DFT results

Calculations on Cu₂NiPb (Fm3̄m, cubic) with PBEsol yield a V/N of 14 Å³ per atom.

Calculations on In₂GaSb₂Bi (Imm2, orthorhombic) with LDA yield a V/N of 33 Å³ per atom.

With PBEsol, we obtain for TaNbN₂ (Pmm2, orthorhombic) a V/N of 11 Å³ per atom.

With PBE, we obtain for 27R-SiC (uniaxial strain ε = +0.75% along [11̄00]) a V/N of 11 Å³ per atom. Experiment gives unstrained SiC (27-layer polytype, R3m) a volume of 10.34 Å³/atom (diffraction).